Calculated properties

Q: What does Boltzmann equation in PET-OMat, on a structure that the potential relaxed and DFT didn't give for BaMgNiP<sub>2</sub>O<sub>8</sub> (space group R3) (temperature: 300)?
A: The off-diagonal share of the lattice thermal conductivity at 300 K in an MLIP-based BTE calculation is 9.70 %, the relative contribution of four-phonon processes to the scattering of heat-carrying modes at 300 K, from the Boltzmann transport equation with a machine-learned potential is 6.4 %, the phonon mean-free-path at a normalised accumulated thermal conductivity of 0.5 at 300 K (Peierls–Boltzmann equation, ML interatomic potential) is 9.4 nm, the phonon thermal conductivity along a at 300 K from the BTE with MLIP force constants is 3.43 W/mK, the b-axis lattice thermal conductivity at 300 K (machine-learned interatomic potential, phonon BTE) is 3.43 W/mK and the c-axis lattice thermal conductivity at 300 K from the Boltzmann transport equation with a machine-learned potential is 1.31 W/mK.

Q: What does Boltzmann equation in PET-MAD, on a structure that the potential relaxed and DFT didn't give for CdAl<sub>4</sub>Sb<sub>4</sub>Te (space group Imm2) (temperature: 300)?
A: The off-diagonal share of the lattice thermal conductivity at 300 K in an MLIP-based BTE calculation is 0.96 %, the relative contribution of four-phonon processes to the scattering of heat-carrying modes at 300 K, from the Boltzmann transport equation with a machine-learned potential is 16.1 %, the phonon mean-free-path at a normalised accumulated thermal conductivity of 0.5 at 300 K (Peierls–Boltzmann equation, ML interatomic potential) is 61.1 nm, the phonon thermal conductivity along a at 300 K from the BTE with MLIP force constants is 7.98 W/mK, the b-axis lattice thermal conductivity at 300 K (machine-learned interatomic potential, phonon BTE) is 7.82 W/mK and the c-axis lattice thermal conductivity at 300 K from the Boltzmann transport equation with a machine-learned potential is 3.79 W/mK.

Task: estimate the Boltzmann equation in PET-MAD, on a structure that the potential relaxed and DFT didn't result for YSe2 (space group C2/m) (temperature: 300).
Answer: off-diagonal share of the lattice thermal conductivity at 300 K in an MLIP-based BTE calculation 3.37 %, relative contribution of four-phonon processes to the scattering of heat-carrying modes at 300 K, from the Boltzmann transport equation with a machine-learned potential 5.3 %, phonon mean-free-path at a normalised accumulated thermal conductivity of 0.5 at 300 K (Peierls–Boltzmann equation, ML interatomic potential) 16.7 nm, phonon thermal conductivity along a at 300 K from the BTE with MLIP force constants 4.14 W/mK, b-axis lattice thermal conductivity at 300 K (machine-learned interatomic potential, phonon BTE) 3.07 W/mK and c-axis lattice thermal conductivity at 300 K from the Boltzmann transport equation with a machine-learned potential 3.64 W/mK

Q: What does Boltzmann equation in PET-OMat, on a structure that the potential relaxed and DFT didn't give for Pt<sub>2</sub>VO<sub>6</sub> (space group I4/m) (temperature: 300, grain: 50)?
A: The off-diagonal share of the lattice thermal conductivity at 300 K in an MLIP-based BTE calculation is 0.72 %, the relative contribution of four-phonon processes to the scattering of heat-carrying modes at 300 K, from the Boltzmann transport equation with a machine-learned potential is 3.2 %, the phonon mean-free-path at a normalised accumulated thermal conductivity of 0.5 at 300 K (Peierls–Boltzmann equation, ML interatomic potential) is 226.9 nm, the phonon thermal conductivity along a at 300 K from the BTE with MLIP force constants is 17.65 W/mK, the b-axis lattice thermal conductivity at 300 K (machine-learned interatomic potential, phonon BTE) is 17.65 W/mK and the c-axis lattice thermal conductivity at 300 K from the Boltzmann transport equation with a machine-learned potential is 46.38 W/mK.

Q: What does Boltzmann equation in PET-MAD, on a structure that the potential relaxed and DFT didn't give for TlMgBO<sub>3</sub> (space group P2<sub>1</sub>3) (temperature: 300)?
A: The off-diagonal share of the lattice thermal conductivity at 300 K in an MLIP-based BTE calculation is 28.35 %, the relative contribution of four-phonon processes to the scattering of heat-carrying modes at 300 K, from the Boltzmann transport equation with a machine-learned potential is 15.2 %, the phonon mean-free-path at a normalised accumulated thermal conductivity of 0.5 at 300 K (Peierls–Boltzmann equation, ML interatomic potential) is 20.7 nm, the phonon thermal conductivity along a at 300 K from the BTE with MLIP force constants is 1.24 W/mK, the b-axis lattice thermal conductivity at 300 K (machine-learned interatomic potential, phonon BTE) is 1.24 W/mK and the c-axis lattice thermal conductivity at 300 K from the Boltzmann transport equation with a machine-learned potential is 1.24 W/mK.

Task: estimate the Boltzmann equation in PET-MAD, on a structure that the potential relaxed and DFT didn't result for K<sub>3</sub>CuO<sub>4</sub> (space group P2/c) (temperature: 300).
Answer: off-diagonal share of the lattice thermal conductivity at 300 K in an MLIP-based BTE calculation 23.37 %, relative contribution of four-phonon processes to the scattering of heat-carrying modes at 300 K, from the Boltzmann transport equation with a machine-learned potential 14.2 %, phonon mean-free-path at a normalised accumulated thermal conductivity of 0.5 at 300 K (Peierls–Boltzmann equation, ML interatomic potential) 10.3 nm, phonon thermal conductivity along a at 300 K from the BTE with MLIP force constants 1.68 W/mK, b-axis lattice thermal conductivity at 300 K (machine-learned interatomic potential, phonon BTE) 1.22 W/mK and c-axis lattice thermal conductivity at 300 K from the Boltzmann transport equation with a machine-learned potential 1.22 W/mK

Task: estimate the Boltzmann equation in PET-MAD, on a structure that the potential relaxed and DFT didn't result for CuIn<sub>2</sub>PS<sub>2</sub> (space group P-4m2) (temperature: 300).
Answer: off-diagonal share of the lattice thermal conductivity at 300 K in an MLIP-based BTE calculation 1.71 %, relative contribution of four-phonon processes to the scattering of heat-carrying modes at 300 K, from the Boltzmann transport equation with a machine-learned potential 21.2 %, phonon mean-free-path at a normalised accumulated thermal conductivity of 0.5 at 300 K (Peierls–Boltzmann equation, ML interatomic potential) 141.6 nm, phonon thermal conductivity along a at 300 K from the BTE with MLIP force constants 8.78 W/mK, b-axis lattice thermal conductivity at 300 K (machine-learned interatomic potential, phonon BTE) 8.78 W/mK and c-axis lattice thermal conductivity at 300 K from the Boltzmann transport equation with a machine-learned potential 6.19 W/mK

Q: What does Boltzmann equation in PET-MAD, on a structure that the potential relaxed and DFT didn't give for Ag3TaSe4 (space group P-43m) (temperature: 300)?
A: The off-diagonal share of the lattice thermal conductivity at 300 K in an MLIP-based BTE calculation is 7.04 %, the relative contribution of four-phonon processes to the scattering of heat-carrying modes at 300 K, from the Boltzmann transport equation with a machine-learned potential is 37.2 %, the phonon mean-free-path at a normalised accumulated thermal conductivity of 0.5 at 300 K (Peierls–Boltzmann equation, ML interatomic potential) is 45.5 nm, the phonon thermal conductivity along a at 300 K from the BTE with MLIP force constants is 1.29 W/mK, the b-axis lattice thermal conductivity at 300 K (machine-learned interatomic potential, phonon BTE) is 1.29 W/mK and the c-axis lattice thermal conductivity at 300 K from the Boltzmann transport equation with a machine-learned potential is 1.29 W/mK.

Q: What does Boltzmann equation in PET-MAD, on a structure that the potential relaxed and DFT didn't give for Cd<sub>2</sub>TaN<sub>3</sub> (space group Cmc2<sub>1</sub>) (temperature: 300)?
A: The off-diagonal share of the lattice thermal conductivity at 300 K in an MLIP-based BTE calculation is 1.21 %, the relative contribution of four-phonon processes to the scattering of heat-carrying modes at 300 K, from the Boltzmann transport equation with a machine-learned potential is 7.2 %, the phonon mean-free-path at a normalised accumulated thermal conductivity of 0.5 at 300 K (Peierls–Boltzmann equation, ML interatomic potential) is 120.4 nm, the phonon thermal conductivity along a at 300 K from the BTE with MLIP force constants is 13.23 W/mK, the b-axis lattice thermal conductivity at 300 K (machine-learned interatomic potential, phonon BTE) is 14.10 W/mK and the c-axis lattice thermal conductivity at 300 K from the Boltzmann transport equation with a machine-learned potential is 15.44 W/mK.

Task: estimate the Boltzmann equation in PET-MAD, on a structure that the potential relaxed and DFT didn't result for MgW<sub>6</sub>O<sub>12</sub> (space group R3) (temperature: 300, grain: 50).
Answer: off-diagonal share of the lattice thermal conductivity at 300 K in an MLIP-based BTE calculation 1.54 %, relative contribution of four-phonon processes to the scattering of heat-carrying modes at 300 K, from the Boltzmann transport equation with a machine-learned potential 3.5 %, phonon mean-free-path at a normalised accumulated thermal conductivity of 0.5 at 300 K (Peierls–Boltzmann equation, ML interatomic potential) 140.9 nm, phonon thermal conductivity along a at 300 K from the BTE with MLIP force constants 7.37 W/mK, b-axis lattice thermal conductivity at 300 K (machine-learned interatomic potential, phonon BTE) 7.37 W/mK and c-axis lattice thermal conductivity at 300 K from the Boltzmann transport equation with a machine-learned potential 15.10 W/mK

Q: What does Boltzmann equation in PET-MAD, on a structure that the potential relaxed and DFT didn't give for rhombohedral KZn2ScO4 (space group No. 166) (temperature: 300)?
A: The off-diagonal share of the lattice thermal conductivity at 300 K in an MLIP-based BTE calculation is 2.09 %, the relative contribution of four-phonon processes to the scattering of heat-carrying modes at 300 K, from the Boltzmann transport equation with a machine-learned potential is 7.3 %, the phonon mean-free-path at a normalised accumulated thermal conductivity of 0.5 at 300 K (Peierls–Boltzmann equation, ML interatomic potential) is 26.9 nm, the phonon thermal conductivity along a at 300 K from the BTE with MLIP force constants is 17.39 W/mK, the b-axis lattice thermal conductivity at 300 K (machine-learned interatomic potential, phonon BTE) is 17.39 W/mK and the c-axis lattice thermal conductivity at 300 K from the Boltzmann transport equation with a machine-learned potential is 5.33 W/mK.

Task: estimate the Boltzmann equation in PET-MAD, on a structure that the potential relaxed and DFT didn't result for GeOsS (space group P2<sub>1</sub>/c) (temperature: 300, grain: 20).
Answer: off-diagonal share of the lattice thermal conductivity at 300 K in an MLIP-based BTE calculation 0.58 %, relative contribution of four-phonon processes to the scattering of heat-carrying modes at 300 K, from the Boltzmann transport equation with a machine-learned potential 2.5 %, phonon mean-free-path at a normalised accumulated thermal conductivity of 0.5 at 300 K (Peierls–Boltzmann equation, ML interatomic potential) 102.0 nm, phonon thermal conductivity along a at 300 K from the BTE with MLIP force constants 17.71 W/mK, b-axis lattice thermal conductivity at 300 K (machine-learned interatomic potential, phonon BTE) 23.98 W/mK and c-axis lattice thermal conductivity at 300 K from the Boltzmann transport equation with a machine-learned potential 17.84 W/mK

Task: estimate the Boltzmann equation in PET-MAD, on a structure that the potential relaxed and DFT didn't result for Cs2GeO3 (space group Cmce) (temperature: 300).
Answer: off-diagonal share of the lattice thermal conductivity at 300 K in an MLIP-based BTE calculation 21.90 %, relative contribution of four-phonon processes to the scattering of heat-carrying modes at 300 K, from the Boltzmann transport equation with a machine-learned potential 10.0 %, phonon mean-free-path at a normalised accumulated thermal conductivity of 0.5 at 300 K (Peierls–Boltzmann equation, ML interatomic potential) 4.2 nm, phonon thermal conductivity along a at 300 K from the BTE with MLIP force constants 1.39 W/mK, b-axis lattice thermal conductivity at 300 K (machine-learned interatomic potential, phonon BTE) 0.59 W/mK and c-axis lattice thermal conductivity at 300 K from the Boltzmann transport equation with a machine-learned potential 0.69 W/mK

Q: What does Boltzmann equation in PET-MAD, on a structure that the potential relaxed and DFT didn't give for ZnAlAsSe (space group R3m) (temperature: 300, grain: 20)?
A: The off-diagonal share of the lattice thermal conductivity at 300 K in an MLIP-based BTE calculation is 0.41 %, the relative contribution of four-phonon processes to the scattering of heat-carrying modes at 300 K, from the Boltzmann transport equation with a machine-learned potential is 12.2 %, the phonon mean-free-path at a normalised accumulated thermal conductivity of 0.5 at 300 K (Peierls–Boltzmann equation, ML interatomic potential) is 101.0 nm, the phonon thermal conductivity along a at 300 K from the BTE with MLIP force constants is 19.26 W/mK, the b-axis lattice thermal conductivity at 300 K (machine-learned interatomic potential, phonon BTE) is 19.26 W/mK and the c-axis lattice thermal conductivity at 300 K from the Boltzmann transport equation with a machine-learned potential is 17.04 W/mK.

Task: estimate the Boltzmann equation in PET-MAD, on a structure that the potential relaxed and DFT didn't result for ZnGa<sub>4</sub>ON<sub>4</sub> (space group I-4) (temperature: 300).
Answer: off-diagonal share of the lattice thermal conductivity at 300 K in an MLIP-based BTE calculation 0.44 %, relative contribution of four-phonon processes to the scattering of heat-carrying modes at 300 K, from the Boltzmann transport equation with a machine-learned potential 4.6 %, phonon mean-free-path at a normalised accumulated thermal conductivity of 0.5 at 300 K (Peierls–Boltzmann equation, ML interatomic potential) 259.2 nm, phonon thermal conductivity along a at 300 K from the BTE with MLIP force constants 49.51 W/mK, b-axis lattice thermal conductivity at 300 K (machine-learned interatomic potential, phonon BTE) 49.51 W/mK and c-axis lattice thermal conductivity at 300 K from the Boltzmann transport equation with a machine-learned potential 46.09 W/mK

Task: estimate the Boltzmann equation in PET-MAD, on a structure that the potential relaxed and DFT didn't result for Cs<sub>4</sub>Hg<sub>3</sub>Zn<sub>3</sub>Sn<sub>2</sub>Se<sub>12</sub> (space group C2/c) (temperature: 300).
Answer: off-diagonal share of the lattice thermal conductivity at 300 K in an MLIP-based BTE calculation 36.65 %, relative contribution of four-phonon processes to the scattering of heat-carrying modes at 300 K, from the Boltzmann transport equation with a machine-learned potential 15.6 %, phonon mean-free-path at a normalised accumulated thermal conductivity of 0.5 at 300 K (Peierls–Boltzmann equation, ML interatomic potential) 39.7 nm, phonon thermal conductivity along a at 300 K from the BTE with MLIP force constants 0.42 W/mK, b-axis lattice thermal conductivity at 300 K (machine-learned interatomic potential, phonon BTE) 0.44 W/mK and c-axis lattice thermal conductivity at 300 K from the Boltzmann transport equation with a machine-learned potential 0.28 W/mK

Q: What does Boltzmann equation in PET-MAD, on a structure that the potential relaxed and DFT didn't give for MgAl<sub>2</sub>SiN<sub>4</sub> (space group Cmc2<sub>1</sub>) (temperature: 300)?
A: The off-diagonal share of the lattice thermal conductivity at 300 K in an MLIP-based BTE calculation is 0.59 %, the relative contribution of four-phonon processes to the scattering of heat-carrying modes at 300 K, from the Boltzmann transport equation with a machine-learned potential is 1.6 %, the phonon mean-free-path at a normalised accumulated thermal conductivity of 0.5 at 300 K (Peierls–Boltzmann equation, ML interatomic potential) is 260.4 nm, the phonon thermal conductivity along a at 300 K from the BTE with MLIP force constants is 95.34 W/mK, the b-axis lattice thermal conductivity at 300 K (machine-learned interatomic potential, phonon BTE) is 103.76 W/mK and the c-axis lattice thermal conductivity at 300 K from the Boltzmann transport equation with a machine-learned potential is 116.32 W/mK.

Q: What does Boltzmann equation in PET-MAD, on a structure that the potential relaxed and DFT didn't give for Tl<sub>2</sub>Ba<sub>2</sub>Mg<sub>11</sub>Sb<sub>2</sub>F<sub>34</sub> (space group P-1) (temperature: 300)?
A: The off-diagonal share of the lattice thermal conductivity at 300 K in an MLIP-based BTE calculation is 55.37 %, the relative contribution of four-phonon processes to the scattering of heat-carrying modes at 300 K, from the Boltzmann transport equation with a machine-learned potential is 7.1 %, the phonon mean-free-path at a normalised accumulated thermal conductivity of 0.5 at 300 K (Peierls–Boltzmann equation, ML interatomic potential) is 6.9 nm, the phonon thermal conductivity along a at 300 K from the BTE with MLIP force constants is 1.33 W/mK, the b-axis lattice thermal conductivity at 300 K (machine-learned interatomic potential, phonon BTE) is 1.22 W/mK and the c-axis lattice thermal conductivity at 300 K from the Boltzmann transport equation with a machine-learned potential is 1.20 W/mK.

Q: What does Boltzmann equation in PET-MAD, on a structure that the potential relaxed and DFT didn't give for PtSe<sub>2</sub> (platinum diselenide) (space group P6<sub>3</sub>/m) (temperature: 300)?
A: The off-diagonal share of the lattice thermal conductivity at 300 K in an MLIP-based BTE calculation is 0.68 %, the relative contribution of four-phonon processes to the scattering of heat-carrying modes at 300 K, from the Boltzmann transport equation with a machine-learned potential is 3.6 %, the phonon mean-free-path at a normalised accumulated thermal conductivity of 0.5 at 300 K (Peierls–Boltzmann equation, ML interatomic potential) is 92.9 nm, the phonon thermal conductivity along a at 300 K from the BTE with MLIP force constants is 7.00 W/mK, the b-axis lattice thermal conductivity at 300 K (machine-learned interatomic potential, phonon BTE) is 7.00 W/mK and the c-axis lattice thermal conductivity at 300 K from the Boltzmann transport equation with a machine-learned potential is 32.14 W/mK.
In the lab, PtSe2 (P-3m1) shows a thermal conductivity of 40.42 W/(m K) (in the basal plane, 59 nm thick flake, from Eg mode, optothermal Raman) and a thermal conductivity of 4.6 W/(m K) (give or take 0.7, along c, at room temperature, by frequency-domain thermoreflectance, on a bulk crystal).

Q: What does Boltzmann equation in PET-MAD, on a structure that the potential relaxed and DFT didn't give for Ba2SrPb6Ge6O21 (space group R-3c) (temperature: 300)?
A: The off-diagonal share of the lattice thermal conductivity at 300 K in an MLIP-based BTE calculation is 43.85 %, the relative contribution of four-phonon processes to the scattering of heat-carrying modes at 300 K, from the Boltzmann transport equation with a machine-learned potential is 11.6 %, the phonon mean-free-path at a normalised accumulated thermal conductivity of 0.5 at 300 K (Peierls–Boltzmann equation, ML interatomic potential) is 19.7 nm, the phonon thermal conductivity along a at 300 K from the BTE with MLIP force constants is 0.69 W/mK, the b-axis lattice thermal conductivity at 300 K (machine-learned interatomic potential, phonon BTE) is 0.69 W/mK and the c-axis lattice thermal conductivity at 300 K from the Boltzmann transport equation with a machine-learned potential is 0.86 W/mK.

Q: What does Boltzmann equation in PET-MAD, on a structure that the potential relaxed and DFT didn't give for AgCd<sub>2</sub>GaSe<sub>4</sub> (space group I-42m) (temperature: 300)?
A: The off-diagonal share of the lattice thermal conductivity at 300 K in an MLIP-based BTE calculation is 6.56 %, the relative contribution of four-phonon processes to the scattering of heat-carrying modes at 300 K, from the Boltzmann transport equation with a machine-learned potential is 30.2 %, the phonon mean-free-path at a normalised accumulated thermal conductivity of 0.5 at 300 K (Peierls–Boltzmann equation, ML interatomic potential) is 51.2 nm, the phonon thermal conductivity along a at 300 K from the BTE with MLIP force constants is 1.55 W/mK, the b-axis lattice thermal conductivity at 300 K (machine-learned interatomic potential, phonon BTE) is 1.55 W/mK and the c-axis lattice thermal conductivity at 300 K from the Boltzmann transport equation with a machine-learned potential is 1.66 W/mK.

Q: What does Boltzmann equation in PET-MAD, on a structure that the potential relaxed and DFT didn't give for LiAl<sub>2</sub>GeAs (space group P3m1) (temperature: 300)?
A: The off-diagonal share of the lattice thermal conductivity at 300 K in an MLIP-based BTE calculation is 5.58 %, the relative contribution of four-phonon processes to the scattering of heat-carrying modes at 300 K, from the Boltzmann transport equation with a machine-learned potential is 16.8 %, the phonon mean-free-path at a normalised accumulated thermal conductivity of 0.5 at 300 K (Peierls–Boltzmann equation, ML interatomic potential) is 11.3 nm, the phonon thermal conductivity along a at 300 K from the BTE with MLIP force constants is 3.37 W/mK, the b-axis lattice thermal conductivity at 300 K (machine-learned interatomic potential, phonon BTE) is 3.37 W/mK and the c-axis lattice thermal conductivity at 300 K from the Boltzmann transport equation with a machine-learned potential is 0.95 W/mK.

Task: estimate the Boltzmann equation in PET-OMat, on a structure that the potential relaxed and DFT didn't result for antifluorite lithia (temperature: 300, grain: 20).
Answer: off-diagonal share of the lattice thermal conductivity at 300 K in an MLIP-based BTE calculation 3.77 %, relative contribution of four-phonon processes to the scattering of heat-carrying modes at 300 K, from the Boltzmann transport equation with a machine-learned potential 12.2 %, phonon mean-free-path at a normalised accumulated thermal conductivity of 0.5 at 300 K (Peierls–Boltzmann equation, ML interatomic potential) 10.2 nm, phonon thermal conductivity along a at 300 K from the BTE with MLIP force constants 19.89 W/mK, b-axis lattice thermal conductivity at 300 K (machine-learned interatomic potential, phonon BTE) 19.89 W/mK and c-axis lattice thermal conductivity at 300 K from the Boltzmann transport equation with a machine-learned potential 19.89 W/mK

Task: estimate the Boltzmann equation in PET-OMat, on a structure that the potential relaxed and DFT didn't result for Ba<sub>6</sub>CdMn<sub>4</sub>O<sub>15</sub> (space group R32) (temperature: 300).
Answer: off-diagonal share of the lattice thermal conductivity at 300 K in an MLIP-based BTE calculation 22.70 %, relative contribution of four-phonon processes to the scattering of heat-carrying modes at 300 K, from the Boltzmann transport equation with a machine-learned potential 6.3 %, phonon mean-free-path at a normalised accumulated thermal conductivity of 0.5 at 300 K (Peierls–Boltzmann equation, ML interatomic potential) 16.6 nm, phonon thermal conductivity along a at 300 K from the BTE with MLIP force constants 1.53 W/mK, b-axis lattice thermal conductivity at 300 K (machine-learned interatomic potential, phonon BTE) 1.53 W/mK and c-axis lattice thermal conductivity at 300 K from the Boltzmann transport equation with a machine-learned potential 2.66 W/mK

Task: estimate the Boltzmann equation in PET-MAD, on a structure that the potential relaxed and DFT didn't result for LiSiAsO5 (space group P321) (temperature: 300).
Answer: off-diagonal share of the lattice thermal conductivity at 300 K in an MLIP-based BTE calculation 3.23 %, relative contribution of four-phonon processes to the scattering of heat-carrying modes at 300 K, from the Boltzmann transport equation with a machine-learned potential 6.3 %, phonon mean-free-path at a normalised accumulated thermal conductivity of 0.5 at 300 K (Peierls–Boltzmann equation, ML interatomic potential) 76.6 nm, phonon thermal conductivity along a at 300 K from the BTE with MLIP force constants 14.20 W/mK, b-axis lattice thermal conductivity at 300 K (machine-learned interatomic potential, phonon BTE) 14.20 W/mK and c-axis lattice thermal conductivity at 300 K from the Boltzmann transport equation with a machine-learned potential 11.72 W/mK

Task: estimate the Boltzmann equation in PET-MAD, on a structure that the potential relaxed and DFT didn't result for Bi4Si3O12 (space group I-43d) (temperature: 300).
Answer: off-diagonal share of the lattice thermal conductivity at 300 K in an MLIP-based BTE calculation 17.56 %, relative contribution of four-phonon processes to the scattering of heat-carrying modes at 300 K, from the Boltzmann transport equation with a machine-learned potential 13.4 %, phonon mean-free-path at a normalised accumulated thermal conductivity of 0.5 at 300 K (Peierls–Boltzmann equation, ML interatomic potential) 58.4 nm, phonon thermal conductivity along a at 300 K from the BTE with MLIP force constants 2.35 W/mK, b-axis lattice thermal conductivity at 300 K (machine-learned interatomic potential, phonon BTE) 2.35 W/mK and c-axis lattice thermal conductivity at 300 K from the Boltzmann transport equation with a machine-learned potential 2.35 W/mK
In the lab, it shows a thermal conductivity of 2.82 W/(m K) (ceramic, sintered at 900 °C).

Task: estimate the Boltzmann equation in PET-MAD, on a structure that the potential relaxed and DFT didn't result for ZnBe3Te4 (space group P-43m) (temperature: 300).
Answer: off-diagonal share of the lattice thermal conductivity at 300 K in an MLIP-based BTE calculation 0.81 %, relative contribution of four-phonon processes to the scattering of heat-carrying modes at 300 K, from the Boltzmann transport equation with a machine-learned potential 8.3 %, phonon mean-free-path at a normalised accumulated thermal conductivity of 0.5 at 300 K (Peierls–Boltzmann equation, ML interatomic potential) 201.2 nm, phonon thermal conductivity along a at 300 K from the BTE with MLIP force constants 26.77 W/mK, b-axis lattice thermal conductivity at 300 K (machine-learned interatomic potential, phonon BTE) 26.77 W/mK and c-axis lattice thermal conductivity at 300 K from the Boltzmann transport equation with a machine-learned potential 26.77 W/mK

Q: What does Boltzmann equation in PET-MAD, on a structure that the potential relaxed and DFT didn't give for monoclinic CuMgO2 (space group No. 12) (temperature: 300)?
A: The off-diagonal share of the lattice thermal conductivity at 300 K in an MLIP-based BTE calculation is 2.24 %, the relative contribution of four-phonon processes to the scattering of heat-carrying modes at 300 K, from the Boltzmann transport equation with a machine-learned potential is 7.3 %, the phonon mean-free-path at a normalised accumulated thermal conductivity of 0.5 at 300 K (Peierls–Boltzmann equation, ML interatomic potential) is 27.5 nm, the phonon thermal conductivity along a at 300 K from the BTE with MLIP force constants is 12.28 W/mK, the b-axis lattice thermal conductivity at 300 K (machine-learned interatomic potential, phonon BTE) is 17.08 W/mK and the c-axis lattice thermal conductivity at 300 K from the Boltzmann transport equation with a machine-learned potential is 14.00 W/mK.

Task: estimate the Boltzmann equation in PET-MAD, on a structure that the potential relaxed and DFT didn't result for Y<sub>2</sub>CTe (space group Fd-3m) (temperature: 300).
Answer: off-diagonal share of the lattice thermal conductivity at 300 K in an MLIP-based BTE calculation 14.50 %, relative contribution of four-phonon processes to the scattering of heat-carrying modes at 300 K, from the Boltzmann transport equation with a machine-learned potential 7.4 %, phonon mean-free-path at a normalised accumulated thermal conductivity of 0.5 at 300 K (Peierls–Boltzmann equation, ML interatomic potential) 24.3 nm, phonon thermal conductivity along a at 300 K from the BTE with MLIP force constants 2.18 W/mK, b-axis lattice thermal conductivity at 300 K (machine-learned interatomic potential, phonon BTE) 2.18 W/mK and c-axis lattice thermal conductivity at 300 K from the Boltzmann transport equation with a machine-learned potential 2.18 W/mK

Task: estimate the Boltzmann equation in PET-MAD, on a structure that the potential relaxed and DFT didn't result for CaSb<sub>2</sub>O<sub>6</sub> (calcium metaantimonate) (space group P-31m) (temperature: 300).
Answer: off-diagonal share of the lattice thermal conductivity at 300 K in an MLIP-based BTE calculation 1.96 %, relative contribution of four-phonon processes to the scattering of heat-carrying modes at 300 K, from the Boltzmann transport equation with a machine-learned potential 5.3 %, phonon mean-free-path at a normalised accumulated thermal conductivity of 0.5 at 300 K (Peierls–Boltzmann equation, ML interatomic potential) 56.3 nm, phonon thermal conductivity along a at 300 K from the BTE with MLIP force constants 18.31 W/mK, b-axis lattice thermal conductivity at 300 K (machine-learned interatomic potential, phonon BTE) 18.31 W/mK and c-axis lattice thermal conductivity at 300 K from the Boltzmann transport equation with a machine-learned potential 6.58 W/mK

Task: estimate the Boltzmann equation in PET-MAD, on a structure that the potential relaxed and DFT didn't result for CuPd<sub>3</sub>O<sub>4</sub> (space group Pmna) (temperature: 300).
Answer: off-diagonal share of the lattice thermal conductivity at 300 K in an MLIP-based BTE calculation 0.92 %, relative contribution of four-phonon processes to the scattering of heat-carrying modes at 300 K, from the Boltzmann transport equation with a machine-learned potential 7.6 %, phonon mean-free-path at a normalised accumulated thermal conductivity of 0.5 at 300 K (Peierls–Boltzmann equation, ML interatomic potential) 109.1 nm, phonon thermal conductivity along a at 300 K from the BTE with MLIP force constants 38.31 W/mK, b-axis lattice thermal conductivity at 300 K (machine-learned interatomic potential, phonon BTE) 31.31 W/mK and c-axis lattice thermal conductivity at 300 K from the Boltzmann transport equation with a machine-learned potential 41.50 W/mK

Task: estimate the Boltzmann equation in PET-MAD, on a structure that the potential relaxed and DFT didn't result for Pd3SnO8 (space group R-3m) (temperature: 300).
Answer: off-diagonal share of the lattice thermal conductivity at 300 K in an MLIP-based BTE calculation 1.00 %, relative contribution of four-phonon processes to the scattering of heat-carrying modes at 300 K, from the Boltzmann transport equation with a machine-learned potential 3.0 %, phonon mean-free-path at a normalised accumulated thermal conductivity of 0.5 at 300 K (Peierls–Boltzmann equation, ML interatomic potential) 168.1 nm, phonon thermal conductivity along a at 300 K from the BTE with MLIP force constants 40.26 W/mK, b-axis lattice thermal conductivity at 300 K (machine-learned interatomic potential, phonon BTE) 40.26 W/mK and c-axis lattice thermal conductivity at 300 K from the Boltzmann transport equation with a machine-learned potential 46.84 W/mK